DFT results

According to r2SCAN+U, SrCaMn₂O₆ (Pmn2₁) has a theoretical density of 5.19 g/cm3 and an energy above the convex hull of competing phases of 42 meV per atom. According to HSE06, RaVN₂F₄ (I-4m2) has a largest site-resolved magnetic moment of 1.93 Bohr magnetons, a saturation magnetization of 0.00 T and an energy change from FM to the most stable non-FM ordering of -57 meV per magnetic atom. According to r2SCAN+rVV10, Tl₄Sb₂Te₅ (R-3m) has a net magnetic moment μ of 0.00 μB/atom. According to r2SCAN+rVV10, Ca₃Fe₂O₄Br₂ (I4/mmm) has a mean atomic volume of 15.8 Å^3/atom. At the r2SCAN+rVV10 level, BC₈N (Pc) shows a calculated band gap Eg of an isolated single layer of 0.20 eV. At the r2SCAN level, Cs2KAgCl6 (Fm-3m) shows a theoretical density of 3.22 g/cm3, an energy above the convex hull of competing phases of 62 meV per atom and an E_coh of 2.82 eV per atom. According to HSEsol, CsNbCl6 (C2/c) has a calculated energy gap of 3.46 eV. According to r2SCAN, Ca₃AgAu₂P₃ (P6₃/mmc) has a theoretical density of 6.34 g/cm3, an energy above the convex hull of competing phases of 10 meV per atom, an E_coh of 3.86 eV per atom and a DOS at EF of 0.02 per eV per atom. According to r2SCAN, Na₃Bi₂(PO₄)₃ (P6₃/m) has a formation energy of -2.17 eV per atom. At the r2SCAN+rVV10 level, Zn(OH)F (Pnma) shows a mean atomic volume of 9.2 Å^3/atom. Experiment gives it a volume of 9.38 Å³/atom (diffraction). According to r2SCAN, Ta₄Zn₃ (P6/mmm) has a theoretical density of 13.73 g/cm3, an energy above the convex hull of competing phases of -6 meV per atom, an E_coh of 5.31 eV per atom and a DOS at EF of 0.37 per eV per atom. At the r2SCAN level, LuMoO4(OH) (P-1) shows a theoretical density of 6.17 g/cm3, an energy above the convex hull of competing phases of 8 meV per atom and an E_coh of 5.87 eV per atom. According to HSE06, La₂WO₆ (I-42m) has a net magnetic moment μ of 0.00 μB/atom. According to r2SCAN+U, Ba₂Sr₃Mn₅O₁₅ (P4/mmm) has a net magnetic moment μ of 0.00 μB/atom. At the r2SCAN level, TlVF6 (P42/mcm) shows a mean atomic volume of 16.8 Å^3/atom. According to r2SCAN, Cu₂MnO₄ (P2₁) has a formation energy of -1.25 eV per atom.